Simulation summary

- ZrTi3O8 (space group No. 8), -3% biaxial strain in the (100) plane, other dimensions held: GFN1-xTB (tight binding) computed bandgap energy 2.1 eV
- Ga2AlSb3 (space group No. 156): GW (G0W0 from PBEsol) computed bandgap energy 0.8 eV
- L12 Pt3Al, on the lattice of Pt3Ga: LAK computed bandgap energy 0.0 eV
- BiSbS2 (space group No. 156), +3.6% biaxial strain in the (0001) plane: PBE+D3(BJ) computed bandgap energy 0.0 eV
- chalcopyrite magnesium silicon arsenide: HSE06@PBE computed bandgap energy 1.8 eV; vs observed: optical gap 1.83 eV (at an unstated temperature)
- ScAlO3 (scandium orthoaluminate) (space group No. 161), +1.5% biaxial strain in the (0001) plane: HSEsol computed bandgap energy 6.4 eV
- TaW2CN2 (space group No. 38): GGA-PBE computed bandgap energy 0.0 eV
- SiC (carborundum) (space group No. 187): r2SCAN+rVV10 computed bandgap energy 0.0 eV; vs observed: SiC (2H): band gap 3.33 eV (low temperature)
- TiNbCSi (space group No. 160), at 10 GPa: r²SCAN computed bandgap energy 0.0 eV
- LuAl2GaO6 (space group No. 146): HSE06 computed bandgap energy 6.1 eV
- TiO2 (titanium(IV) oxide) (space group No. 152): r²SCAN computed bandgap energy 4.0 eV; vs observed: TiO2 (phase not stated): band gap 3.05 eV (at T above 800 K)
- SnSiO4 (space group No. 65), +2.4% biaxial strain in the (001) plane: HSE06 computed bandgap energy 3.4 eV
- InScN2 (space group P3m1), on the lattice of InGaN2: r²SCAN computed bandgap energy 2.1 eV
- BaMg2Bi2 (space group No. 164), +1.2% uniaxial strain along [0001]: HSE06@PBE computed bandgap energy 1.2 eV
- SnGeSe2 (space group No. 129): r²SCAN (remark: doubtful: so small a gap may close between the k-points) computed bandgap energy 0.1 eV
- TlAlSb2 (space group No. 115), +1.5% shear strain between [100] and [001]: PBE0 (remark: doubtful: the k-mesh, or the interpolation on it, may be too coarse) computed bandgap energy 0.9 eV